DFT results

| Compound | Symmetry | Theory | Remark | Magnetization M [Bohr magnetons per atom] | experimental value |
|---|---|---|---|---|---|
| Cu3AsS4 | Pmn21 | r2SCAN | - | 0.0 | - |
| LaMgAl3 | I-4m2 | r2SCAN | - | 0.0 | - |
| Na$_{6}$OTe$_{2}$ | Fm$\bar{3}$m | r2SCAN | - | 0.0 | - |
| defect chalcopyrite ZnGa$_{2}$Te$_{4}$ | - | r2SCAN | - | 0.0 | - |
| YTe$_{2}$ | P4/nmm | r2SCAN+rVV10 | - | 0.0 | - |
| ScBC | P63/mmc | r2SCAN | - | 0.0 | - |
| Nb$_{2}$Cr$_{3}$Al | R$\bar{3}$m | r2SCAN | - | 0.0 | - |
| CoGeSi | F-43m | r2SCAN | - | 0.0 | - |
| KNiGaF$_{6}$ | P312 | r2SCAN+U | the magnetic order is undecided | 0.2 | - |
| Zr$_{2}$Al$_{4}$C$_{5}$ | R$\bar{3}$m | r2SCAN | - | 0.0 | - |
| GaAlAsP | R3m | HSE06+D3 | - | 0.0 | - |
| Heusler Rh$_{2}$MnPb | - | r2SCAN | - | 1.3 | saturation moment per atom 1.03 μB (saturation magnetisation) |